Computed values

As4S3 (space group R-3m) was studied in r2SCAN+rVV10, where its atomic volume equals 21 Å³ per atom. When As4S3 (Pnma) is measured, the volume is 26.28 Å³/atom (diffraction).
CF-type calcium monoaluminate (-3% biaxial strain in the (001) plane) was studied in DFT-r2SCAN, where its atomic volume equals 9 Å³ per atom. Experimentally, unstrained CaAl2O4 (P21/c) has a volume of 12.76 Å³/atom (diffraction).
K5H4Cl (space group R-3m) was studied in DFT-PBEsol, where its atomic volume equals 24 Å³ per atom.
Fe3InSn2 (space group P6/mmm, hexagonal) (at 12 GPa) was studied in MACE-MPA-0 (machine-learned potential), where its atomic volume equals 16 Å³ per atom.